DFT results

At the r2SCAN level, a Mg4CdS5(100) slab (#87) shows a surface energy σ of 0.62 J/m2. At the r2SCAN's bands with HSE06's correction to the gap (with spin-orbit coupling) level, Sr4Ag2HgCd3V6O24 (#15) (temperature: 300, doping: 20) shows a calculated bandgap including spin-orbit coupling (negative if the bands overlap) of 3.63 eV. At the DD-RSH-CAM with spin-orbit coupling level, Ti2GeO6 (#141) shows a calculated band gap of 4.98 eV. According to isotropic Eliashberg theory in r2SCAN, CoNi2Ga7 (I4/mmm) (spin-orbit: if heavy) has a Tc (isotropic Migdal–Eliashberg) of 2.4 K. At the strained cells' stresses (r2SCAN) level, CsBaBiUO7 (#74) (temperature: 900, bands: hse06, carriers: electrons, doping: 19) shows a longitudinal elastic modulus (AMSET input) of 165 GPa. At the r2SCAN with independent particles and HSE06's gap level, lutetium(III) oxide (#167) (gap: HSE06, wavelength: 1030, thickness: 500) shows a polarization anisotropy of the absorption onset of 0.00 eV, an α(1030 nm) of 0.00 per μm, a theoretical maximum solar cell efficiency for a film 500 nm thick of 0.0 %, an ion-clamped dielectric constant within the independent-particle approximation (IPA) of 3.79 and an Abbe no. of 49.3. In the lab, Lu2O3 (Ia-3) shows an electronic permittivity of 4. According to a photodiode's simulation (drift-diffusion, with HSE06's gap and AMSET on r2SCAN's bands), GaAlN2 (#31) (wavelength: 248, thickness: 2000, diameter: 50, bias: 3, gap: HSE06, bands: semilocal) has a bandwidth (BW) as a photodiode of 24.82 GHz, an efficiency-bandwidth product of 24.82 GHz and a J_sat of 1673.4 A/cm². At the r2SCAN level, Pd8O4BrCl7 (P1) shows an E_f of -0.59 eV atom⁻¹. At the strained cells' stresses (r2SCAN+rVV10) level, PbTe (P63/mmc) (temperature: 300, bands: hse06, carriers: holes, doping: 19) shows a longitudinal elastic modulus (AMSET input) of 77 GPa. According to r2SCAN+rVV10, the (10-1) surface of AgC2N3 (P21/m) has an IP of 6.34 eV. According to r2SCAN+rVV10, Cs6PdTa4Cl4F24 (#2) has an atomic volume of 20.5 Å³/atom. At the r2SCAN+rVV10 level, α-antimony tritelluride shows a K0 of 31 GPa. As measured, it has a bulk modulus of 36.1 GPa (alpha, rhombohedral, powder, equation of state from earlier experiments). At the HSE06+D3 level, Cu2CdGeO4 (#10) shows a calculated min. direct gap of 2.24 eV, a calculated band gap in the presence of spin-orbit coupling of 1.86 eV, a ρ_calc of 6.50 g/cc and an energy above the convex hull of competing phases of 94 meV/atom. At the derived from displacements and Berry phases for the dielectric response (r2SCAN) level, TlGdTi2O6 (#36) shows a mean wavenumber of the polar vibrational modes of 197 1/cm. At the PBE0 level, Ba2SiO3(CN2) (#189) shows a calculated min. direct gap of 5.26 eV, a calculated band gap in the presence of spin-orbit coupling of 5.25 eV, a ρ_calc of 3.88 g/cc and an energy above the convex hull of competing phases of 4 meV/atom. At the r2SCAN level, a Ta6O(031) slab (#70) shows an electron work function of 4.57 eV.